First-principles data

LAK predicts that As2KMg3PZn in Pmm2 (remark: doubtful: it includes the strain energy of another functional's geometry) has a formation energy per atom of -0.6 eV/atom. DD-RSH-CAM gives LaO3Sc in R-3 a calculated lowest direct band-gap energy E_dir of 6.979 eV. Experiment gives LaO3Sc (Pnma) a band gap of 6.0 eV (onset of optical conductivity). DFT (PBEsol) gives CrNi4 in I4/m a density of states within about 0.4 eV of the Fermi energy of 1.352 states/eV per atom and an ω_max(Γ) of the simulation cell of 294.6 cm-1. r2SCAN meta-GGA gives AlLaTe2 in Pm (-1.2% [001] uniaxial strain) (remark: without LO-TO splitting) a highest optical phonon frequency at Γ of 283 cm-1. vdW-DF3-opt1 gives CsNaSe in P-6m2 an average electron effective mass of 0.24 m_e. rMS-RPBEl gives C2SiTi in P63mc an average electron effective mass of 0.40 m_e. DFT-LDA predicts that AgMn2GaTe4 in I-42m has a max. atomic spin moment m_s of 3.975 Bohr magnetons. r²SCAN+rVV10 gives ordered TiGe0.5Si1.5 in C2 (remark: doubtful: it includes the strain energy of another functional's geometry) a formation energy per atom of -0.5 eV/atom. vdW-DF3-opt1 gives CuGaZn2 in P4/mmm an average volume per atom of 14 Å^3/atom. HSE06 hybrid DFT gives Al6NbZr in C2/m (remark: doubtful: it includes the strain energy of another functional's geometry) a formation energy per atom of -0.5 eV/atom. HSE06 hybrid DFT gives Ir2ScZr in P4/mmm a calculated band gap of 0.0 eV. optB88-vdW predicts that Ca2CoPt3 in C2/m has a net spin moment of 0.0 μ_B/atom. DFT (PBEsol) predicts that Ba2CoIr3Cu2 in Pm has an energy relative to the composition-weighted average of BaIr2Cu and BaCo2Cu in their R3m forms of -22.99 meV/atom, a Voigt-Reuss-Hill Poisson ratio ν_VRH of 0.318, a longitudinal sound velocity v_l (polycrystalline) of 3.711 km s⁻¹, a S-wave velocity of the polycrystalline material of 1.919 km s⁻¹ and an elastic Debye temperature θ_D of 229.7 K. DFT-LDA gives AuPdPtSn2 in P3m1 an average volume per atom of 19 Å^3/atom. r²SCAN+SOC gives RuTa2 in P-3m1 a density of states within about 0.2 eV of the Fermi energy of 0.363 states/eV per atom. rVV10 gives AgAlHg2O4 in I-42m (remark: doubtful: it includes the strain energy of another functional's geometry) a formation energy per atom of -1.1 eV/atom. PET-MAD-S 1.6 (machine-learned potential) predicts that ordered PbCdS1.5Te0.5 in Cm (+0.8% [010] uniaxial strain) has a strain energy E_s of 0.293 meV/atom and an axial stress under uniaxial loading (tensile positive) of 0.443 GPa. BEEF-vdW predicts that TiCr2CN2 in P3m1 has a formation energy per atom of -0.5 eV/atom. rVV10 predicts that BiF6NO2 in Cmmm (P = 1.5 GPa) has a lowest ω_opt(Γ) (< 0 if imaginary) of -45.09 cm-1. PET-OMat-S+D3(BJ) (machine-learned potential) gives BiBrS in P3m1 a formation energy per atom of -0.7 eV/atom. As measured, BiBrS (Pnma) has a formation enthalpy of -168.2 kJ/mol (powder, 298 K, decomposition pressure measurements). r2SCAN meta-GGA predicts that CdPd2V in P4/mmm (cell parameters taken from MgVPd2) has an average nearest-neighbor distance of 2.677 Å and an avg. NN distance at the Cd site (12 neighbors) of 2.820 Å. PET-OMAD-S (machine-learned potential) gives ordered Cd0.75Mg0.25S0.75Te0.25 in P3m1 a polycrystalline shear modulus in the Voigt-Reuss-Hill approximation of 14.91 GPa, an E_VRH of 40.83 GPa, a C11 of 71.35 GPa, a C12 of 43.98 GPa, a C13 of 39.24 GPa and a C33 of 80.72 GPa. r2SCAN meta-GGA gives CrMo2O6V in R3 a density of states within about 0.2 eV of the Fermi energy of 0.444 states/eV per atom. HSE06 hybrid DFT gives Ca2Au in Cmce (-1% uniaxial strain along [100]) a density of states within about 0.2 eV of the Fermi energy of 0.623 states/eV per atom. HISS predicts that PPtSr in P-6m2 has a lowest ω_opt(Γ) (< 0 if imaginary) of 109.3 cm-1. HSE06 hybrid DFT gives In5N4As in I-4m2 a formation energy per atom of 0.1 eV/atom. PET-OMAD-S (machine-learned potential) predicts that ordered Mo0.625W0.375 in P4/mmm has an average volume per atom of 15 Å^3/atom. r2SCAN meta-GGA predicts that Be3Hg2ZnS6 in P3m1 has a calculated lowest direct band-gap energy E_dir of 0.641 eV. mBJ gives ordered KMg0.5Cd0.5As in P-4m2 (remark: doubtful) a harmonic mean of the directional hole effective masses of 0.658 m_e. HSE06+D3(BJ) gives RuNO2F6 in Cmmm (at 6 GPa) a max. atomic spin moment m_s of 1.859 Bohr magnetons. r²SCAN+D3(BJ) predicts that Cl6HgNb2 in C2/m has an average volume per atom of 24 Å^3/atom. PET-OMat-S (machine-learned potential) predicts that AgPtSc2 in P4/mmm (remark: without LO-TO splitting) has a highest optical phonon frequency at Γ of 248 cm-1.